Na3Ga(PO4)2 (P-1): theory against experiment

Volume: measured: 12.20 Å³/atom (293 K, diffraction) | calculated: r²SCAN 12.12 Å³/atom